Calculations on AgLuFr2Br6 (#225) with PBEsol yield a mean electronic relative permittivity of 3.924, a long-wavelength refractive index (mean over directions) of 1.981 and a birefringence (extraordinary less ordinary index) of 0.000.
Calculations on SbSe5 (#10) with PET-OMAD-S (machine-learned potential) yield a volume of 23.8 Å³ per atom.
Calculations on Cu4InAu3Sn4 (I-42m) with PBEsol yield a density of states within about 0.4 eV of the Fermi level of 0.348 states/eV per atom, a shear modulus (Hill average) of 23.24 GPa, a Young's modulus (Hill average) of 64.46 GPa, a highest zone-centre vibration of the computed cell of 205.0 cm⁻¹, a Poisson's ratio (Hill average) of 0.387 and a longitudinal speed of sound in a polycrystal of 3.487 km/s.
With MS1, we obtain for Pt2PdAs2 (#166) a volume of 17.0 Å³ per atom.
Calculations on SrNaP (#216) with PET-OMAD-S (machine-learned potential) yield a volume of 28.4 Å³ per atom.
Calculations on SnInAuCu3 (#156) with SevenNet-l3i5 (machine-learned potential) yield a formation energy of 0.02 eV per atom.
When ZnY (Pm-3m) at ambient pressure is measured, the volume is 22.56 Å³/atom (diffraction). With r²SCAN, we obtain for B2 ZnY (#221) (under 1 GPa) a volume of 22.2 Å³ per atom.
With r²SCAN, we obtain for SrGe4O9 (#5) a static dielectric constant of 10.6.